Simulation summary

1. Ni₄S₃Br₂ in R3̄m: r2SCAN+rVV10 net magnetic moment μ 0.00 Bohr magnetons per atom
2. CH₃SCl₃ in P1̄: r2SCAN+D4 calculated density 1.90 g/cm3, energy relative to competing phases 180 meV atom⁻¹
3. FeRbF₄ in P4/mbm: r2SCAN net magnetic moment μ 0.00 Bohr magnetons per atom
4. RuLuO₄ in C2/c: r2SCAN E_f -2.22 eV atom⁻¹
5. OsZrSi in Pnma: PBE calculated density 10.49 g/cm3, energy relative to competing phases 17 meV atom⁻¹, atomisation energy per atom 7.22 eV atom⁻¹, DOS(E_F) 0.24 per eV per atom
6. BaB₂OF₆ in C2: PBE mean atomic volume 15.6 Å³ per atom
7. CdNaSb in Pnma: r2SCAN calculated E_g (direct) 0.43 eV
8. AsSeI in P2₁/c: r2SCAN+rVV10 mean atomic volume 30.1 Å³ per atom; vs experiment: volume = 30.09 Å³/atom (diffraction)
9. Cs12Ag6F19 in P-1: r2SCAN mean atomic volume 22.9 Å³ per atom
10. BeLu₂SrO₅ in I4/mcm: HSE06 calculated E_g (direct) 6.19 eV
11. BiPbTe₂Br in Pnma: r2SCAN+rVV10 E_f -0.46 eV atom⁻¹
12. Tl₁₀Na₂O₅I₂ in C2/m: r2SCAN+rVV10 bulk modulus 22 GPa
13. Ca₃SbCl₉ in Pm3̄m: r2SCAN+rVV10 calculated density 3.00 g/cm3, energy relative to competing phases 179 meV atom⁻¹, atomisation energy per atom 3.74 eV atom⁻¹
14. Be₂BaP₂ in P3̄m1: HSE06 calculated bandgap 0.61 eV
15. PtSc in Cmcm: PBE E_f -1.19 eV atom⁻¹; vs experiment: PtSc (phase not stated): formation enthalpy = -209.6 kJ/mol (298 K, high temperature calorimetry)
16. Ca₄N₃ in Fd3̄m: r2SCAN maximum local moment m_max 0.39 μB, magnetization 0.09 T, unsigned degree of spin polarisation at E_F 100 %, lowest energy among non-FM spin configurations, referenced to FM 21 meV per magnetic atom
17. CmF₃ in P6₃/mmc: r2SCAN bulk modulus 136 GPa
18. BaCaMo2O8 in P-3m1: HSE06 calculated bandgap 6.03 eV
19. TlBa2NbO6 in R-3: r2SCAN+rVV10 mean atomic volume 14.8 Å³ per atom
20. 1T-Sc₂CCl₂: r2SCAN+rVV10 calculated density 3.18 g/cm3, atomisation energy per atom 5.63 eV atom⁻¹
21. Mo₆PaS₈ in R3̄: r2SCAN mean atomic volume 18.1 Å³ per atom
22. ZrSrN₂ in R3̄m, NSP calculation: r2SCAN bulk modulus 162 GPa
23. Ni3TeO6 in Pc: r2SCAN net magnetic moment μ 0.20 Bohr magnetons per atom
24. TlCoCl3 in Pnma: r2SCAN+U+rVV10 calculated density 5.35 g/cm3, energy relative to competing phases 23 meV atom⁻¹
25. Th₅C₃H₄ in Immm: r2SCAN bulk modulus 114 GPa
26. rock-salt SnSe in Fm-3m: optB86b-vdW calculated density 6.04 g/cm3, energy relative to competing phases -86 meV atom⁻¹, DOS(E_F) 0.02 per eV per atom; vs experiment: SnSe (orthorhombic distorted rock salt, Pnma): density = 6.18 g/cm³ (300 K)
27. tetragonal LaOF: r2SCAN0 mean atomic volume 16.0 Å³ per atom; vs experiment: volume = 16.32 Å³/atom (diffraction)
28. K₄AuN₆Cl in P3̄m1: r2SCAN+rVV10 E_f -0.53 eV atom⁻¹
29. Al₃AsP₂ in Cmc2₁: G0W0 with the Wannier-Mott model (from r2SCAN) (remark: with the Wannier-Mott model standing in for that equation, estimated for the indirect exciton, with the direct one at 3.18 eV) calculated optical band gap (G0W0-BSE) 2.89 eV
30. AlNaO₂ in Pna2₁: DD-r2SCANH difference between the lowest direct and fundamental band gaps (E_dir − E_g) in DD-r2SCANH 0.06 eV
31. Zn₂Be₃Rh₅ in P4/mmm: r2SCAN bulk modulus 212 GPa
32. NO₃Br in Cmc2₁: r2SCAN+D4 mean atomic volume 16.2 Å³ per atom